{"compound": "Pd3B", "space_group": "Pnma", "method": "DFT (r2SCAN)", "theoretical density [g/cm^3]": 10.78, "energy relative to the most stable decomposition products [meV per atom]": -14, "crystal binding energy relative to isolated atoms [eV/atom]": 4.89, "density of states at the Fermi level [per eV per atom]": 0.36, "measured": "density = 10.925 g/cm³ (X-ray)"}
{"compound": "cubic rubidium calcium fluoride", "method": "DFT (r2SCAN)", "compression modulus [GPa]": 55, "measured": "bulk modulus = 50.33 GPa (perovskite, 298 K, adiabatic, ultrasonic pulse)"}
{"compound": "Li2MnN2", "space_group": "P-4m2", "method": "DFT (r2SCAN)", "volume [Å³ per atom]": 9}
{"compound": "NbNiSi", "space_group": "Pnma", "method": "DFT (r2SCAN)", "magnetic moment [Bohr magnetons per atom]": 0.0}
{"compound": "CsCu2ICl2", "space_group": "P2_1/m", "method": "HSEsol", "volume [Å³ per atom]": 28}
{"compound": "Rb2CuNiF6", "space_group": "C2", "method": "r²SCAN+U", "maximum on-site magnetic moment [μB]": 1.72, "saturation magnetic polarisation J_s [T]": 0.00, "lowest energy among non-FM spin configurations, referenced to FM [meV per magnetic atom]": -51.4}
{"compound": "NaLi2FeF6", "space_group": "P-31c", "method": "r²SCAN+U", "magnetic moment [Bohr magnetons per atom]": 0.0}
{"compound": "Cs2PdIrO4", "space_group": "Amm2", "method": "DFT (r2SCAN)", "calculated minimum direct energy gap [eV]": 1.35}
{"compound": "Li2Tl", "space_group": "R-3m", "method": "DFT (r2SCAN)", "magnetic moment [Bohr magnetons per atom]": 0.0}
{"compound": "Zr2TiB6", "space_group": "P6/mmm", "method": "DFT (r2SCAN)", "theoretical density [g/cm^3]": 5.59, "energy relative to the most stable decomposition products [meV per atom]": 35, "crystal binding energy relative to isolated atoms [eV/atom]": 6.96, "density of states at the Fermi level [per eV per atom]": 0.10}
{"compound": "BaPt", "space_group": "Fm-3m", "system": "no spin", "method": "r²SCAN+rVV10", "theoretical density [g/cm^3]": 8.68, "crystal binding energy relative to isolated atoms [eV/atom]": 4.86}
{"compound": "AuScO2", "space_group": "P6_3/mmc", "method": "DFT (r2SCAN)", "theoretical density [g/cm^3]": 8.24, "energy relative to the most stable decomposition products [meV per atom]": 12, "crystal binding energy relative to isolated atoms [eV/atom]": 5.71}
{"compound": "KRh2GeP", "space_group": "Pnma", "system": "temperature: 1200", "method": "PET-MAD", "average linear CTE (300–1200 K, MD with a universal MLIP) [ppm/°C]": 21.3, "α_max − α_min among the a, b and c axes (300 K to 1200 K, uMLIP-MD) [ppm/°C]": 37.1}
{"compound": "LaNi2Si5", "space_group": "P4mm", "method": "DFT (r2SCAN)", "theoretical density [g/cm^3]": 5.34, "energy relative to the most stable decomposition products [meV per atom]": 59, "crystal binding energy relative to isolated atoms [eV/atom]": 5.06, "density of states at the Fermi level [per eV per atom]": 0.24}
{"compound": "CrNbVO6", "space_group": "C2", "method": "hybrid DFT (HSE06)", "calculated bandgap energy [eV]": 2.4}
{"compound": "RbLiF2", "space_group": "Fd-3m", "method": "DFT-PBE", "volume [Å³ per atom]": 18, "measured": "RbLiF2 (C2/c): volume = 15.92 Å³/atom (diffraction)"}
{"compound": "K2InAlSe4", "space_group": "I-4", "method": "hybrid DFT (HSE06)", "calculated bandgap energy [eV]": 2.9}
{"compound": "Sr3Os2Tc2O12", "space_group": "P-4", "method": "DFT (r2SCAN)", "theoretical density [g/cm^3]": 7.17, "energy relative to the most stable decomposition products [meV per atom]": 31, "crystal binding energy relative to isolated atoms [eV/atom]": 5.64}
{"compound": "Tl2ZnF8", "space_group": "C2/m", "method": "r²SCAN+rVV10", "shear modulus G [GPa]": 30, "elastic modulus (E) [GPa]": 79}
{"compound": "tin tungstate", "space_group": "Cmc2_1", "method": "DFT (r2SCAN)", "magnetic moment [Bohr magnetons per atom]": 0.0}
{"compound": "Mn2NiBi2", "space_group": "P6_3mc", "system": "transition: Curie", "method": "PBE linear response", "Weiss constant θ from linear-response J_ij [K]": 775, "magnon bandwidth from linear-response theory [meV]": 136}
{"compound": "NaLi2AlF6", "space_group": "P42/n", "method": "hybrid DFT (HSE06)", "calculated minimum direct energy gap [eV]": 10.62}
{"compound": "VCo3Ni", "space_group": "Cm", "system": "double counting: fixed, kelvin: 600", "method": "PBEsol+DMFT at 600 K with a fixed double counting, paramagnetic", "paramagnetic DMFT band gap [eV]": 0.0, "DMFT mass renormalization": 1.7, "linear specific-heat coefficient γ (DMFT, per f.u.) [mJ/(mol K²)]": 40.2, "largest persistent on-site moment along one axis in the paramagnetic DMFT solution [μB]": 0.5, "largest DMFT instantaneous on-site magnetic moment (z component) [μB]": 1.88}
{"compound": "Sr2CrSbO6", "space_group": "R-3", "method": "DFT (r2SCAN)", "maximum on-site magnetic moment [μB]": 2.41, "saturation magnetic polarisation J_s [T]": 0.00, "lowest energy among non-FM spin configurations, referenced to FM [meV per magnetic atom]": -0.4, "measured": "Sr2CrSbO6 (P-1): ordered moment = 2.368 μB (for Cr, 2 K, neutron powder diffraction)"}